Simulation summary

[HSE06@PBE] germanium dioxide (GeO₂) (space group Cc): calculated lowest direct band-gap energy E_dir = 5.196 eV; vs experimental value: GeO2 (rutile, P42/mnm): band gap 4.6 eV (single crystal, spectroscopic ellipsometry)
[GGA-PBE] ScInAlN3 (space group P3m1): calculated lowest direct band-gap energy E_dir = 2.285 eV